Within HSEsol, Ge2ZrTiO8 (space group P-42m) is found to have a calculated direct band gap of 2.957 eV.

An atomically thin sheet of Bi4O3Te3 was studied in PET-OMat-S+D3(BJ) (machine-learned potential) (remark: without LO-TO splitting), where its highest optical phonon frequency at Γ equals 383 cm⁻¹.

Within GFN1-xTB (tight binding), hcp metallic rhodium (space group P6_3/mmc) is found to have a volume per atom of 14 Å³/atom. Experiment gives Rh (Fm-3m) a volume of 13.75 Å³/atom (diffraction).

AgAu3Cu2Sn2 (space group Pm) (-3% isotropic strain within the (001) plane) was studied in PET-MAD-S 1.6 (machine-learned potential), where its strain energy equals 10.34 meV atom⁻¹ and its ⟨σ∥⟩ (tension positive) equals -3.002 GPa.

Within rev-vdW-DF2, CdSSe4 (space group Pmn2_1) is found to have an E_form of 0.0 eV/atom.

Within r2SCAN, CsK2Mn3F9 (space group P63/mmc) is found to have a highest spin moment of any atom of 4.590 Bohr magnetons.

Within PBE+D3(BJ), Ag3In4Sb (space group Pm) is found to have an average DOS within approximately ±0.2 eV of the Fermi level of 0.350 states/eV per atom.

Within PBE+D3(BJ), CdSn2ZnO4 (space group Pmm2) (at 6 GPa) is found to have a volume per atom of 15 Å³/atom.